Simulation summary

Compound  Space group  System  Theory  Remark  Result  expt.
MgCd3Zn2S6  C2, No. 5  -  PBEsol  -  static dielectric constant 9.0  -
CdZn5O6  P3m1  Ni substituting for Zn (site 1 of 5), 1 in 15  PBE  doubtful: the moment doesn't fit the electron count, so bands are partly filled on this k-mesh  theoretical HOMO-LUMO energy gap ΔE_HL 0.000 eV  -
thallium gallium telluride(101)  I4/mcm, No. 140  10.5 Å thin film  PBEsol  -  ionization energy 4.65 eV  -
InGaAl2N4  Pm  neutral Al-on-In antisite, 32-atom cell, from the pure elements  PET-OMat-S+D3(BJ) (machine-learned potential)  -  energy of formation -3.25 eV  -
Al2PAs(11-20)  R3m, No. 160  11.8 Å thin film  PBE0@PBE  -  ionization energy 6.29 eV  -
Rb4HCl3  P4/mmm  F substituting for Cl (site 1 of 2), 1 in 12  SevenNet-l3i5 (machine-learned potential)  -  energy of substitution -1.20 eV  -
InSb3Se4S2  -  sheet  HSE06  doubtful  CBM depth below vacuum 4.40 eV  -
PbSiCTe  R3m  sheet, 2 layers  HSE06@PBE  -  theoretical band gap E_g 0.95 eV  -
Hf3CN2  P2/m, No. 10  O substituting for N (site 1 of 3), 25% O doping  LAK  -  density of states within about 0.4 eV of the Fermi energy 0.263 states/eV per atom  -
TaNb3C4  Pm-3m, No. 221  neutral missing Nb atom, 32 atoms per supercell  r²SCAN  -  density of states within about 0.4 eV of the Fermi energy 0.326 states/eV per atom  -
NaAlSi  -  (100) film, about 8 Å thick  PBEsol  -  CBM depth below vacuum 3.28 eV  -
SnPtSe4  Imma, No. 74  -  PET-OMat-S (machine-learned potential)  -  Voigt–Reuss–Hill shear modulus 24.23 GPa; E_VRH 59.03 GPa; VRH Poisson's ratio 0.218; v_L (polycrystal) 3.193 km/s; transverse acoustic velocity v_T in polycrystalline form 1.918 km/s; Debye temperature Θ_D from the average sound velocity 212.0 K  -
Na2CoAlO4  C2/m, No. 12  -  PET-OMat-S+D3(BJ) (machine-learned potential)  -  cell volume per atom 9.4 Å³/atom  -
In2Ga2S3Se  Pm, No. 6  Pb substituting for In (next to 1 Ga, 2 S and 1 Se), substituted fraction x = 1/8  LDA  doubtful: it includes the strain energy of another functional's geometry  energy of substitution 1.13 eV  -
TiIrO4  -  (100) slab, t_film ≈ 10 Å, surface ∥ parent {110}_tet  PBEsol  -  lattice constant a 3.058 angstrom; cell length b 6.442 angstrom; average nearest-neighbour interatomic distance 1.919 angstrom; distance between the outermost atomic planes 8.779 angstrom  -
HfTiS4  Pc  neutral Hf-on-Ti antisite, 24-atom cell, from the pure elements  PBE  -  energy of formation -0.94 eV  -
α-tin selenide  -  two-dimensional structure, 1-layer slab  HSE06  doubtful: the k-points may have missed a band edge, or a crossing of bands  theoretical band gap E_g 1.49 eV  SnSe (alpha phase, Pnma): band gap = 1.4 eV (few layers, film, 6 layers, 4.2 K, scanning tunneling spectroscopy)
W2S3Te  Pmc2_1, No. 26  two-dimensional structure, 1-layer slab  r2SCAN+rVV10  doubtful  hole effective mass (harmonic mean over directions) 3.005 mₑ  -
WMoS2Te2  Pm, No. 6  two-dimensional structure, 1-layer slab  PBE+D3(BJ)  -  cleavage energy E_cl 0.53 J/m²  -
BST50  Fm-3m, No. 225  -  PBE+U  doubtful: the cell and its end members may not have kept one structure  mixing energy relative to SrTiO3 and BaTiO3 in the I4/mcm structure 8.250 meV per atom  -
γ-Si3N4  Fd-3m  -  GFN1-xTB (tight binding)  -  theoretical widest DOS gap near the Fermi level E_F 4.547 eV; theoretical HOMO-LUMO energy gap ΔE_HL 4.547 eV  band gap = 4.8 eV (cubic spinel, powder, soft X-ray absorption and emission spectroscopy)
SnGe4STe4  R3m  (11-20) surface, 8.4 Å film  r²SCAN  -  ionization energy 4.78 eV  -
2H β-gallium selenide  -  two-dimensional structure, 3-layer-thick film  LDA  -  ionization energy 5.53 eV  GaSe (P-6m2): ionisation energy = 5.4 eV (ultraviolet photoemission in ultrahigh vacuum)
ScNbSi4  I4/mmm, No. 139  -  PBEsol  -  density of states within about 0.4 eV of the Fermi energy 0.527 states/eV per atom  -
CuSnO2  P4mm, No. 99  two-dimensional structure, 1-layer slab  PBE+D3(BJ)  -  cleavage energy E_cl 0.36 J/m²  -
Mn2P2As3BrCl2  Cm  -  rev-vdW-DF2  -  density of states within about 0.4 eV of the Fermi energy 0.243 states/eV per atom; electron spin polarization in an energy window around E_F 12.10 %; maximum local spin moment 3.977 μ_B; mixing energy relative to Mn2P2As3Cl3 and Mn2P2As3Br3 in the P31m structure 0.803 meV per atom  -
SrSnP  -  (001) slab, roughly 9 angstroms thick, using the ordered phase's crystallographic axes  PBEsol  -  density of states within about 0.2 eV of the Fermi energy 0.478 states/eV per atom  -
FePtNi2  Pmmm, No. 47  -  PBE  -  lowest optical phonon frequency at Γ (imaginary shown as negative) 113.8 1/cm  -
TaMo4(010)  Fmmm, No. 69  6.7 Å thin film  PBE  -  density of states within about 0.2 eV of the Fermi energy 0.996 states/eV per atom  -
B1 lithium chloride  -  -  MS2  -  theoretical band gap E_g 7.22 eV  band gap = 9.4 eV
TaMoS2Se2  P3m1  P substituting for Se (next to 3 Mo), 1 in 8  PBE+D3(BJ)  -  energy of substitution 1.26 eV  -
YTaSe3S3  Pm, No. 6  -  PBE+D3(BJ)  -  mixing energy relative to YTaS6 and YTaSe6 in the Pm structure 18.32 meV per atom  -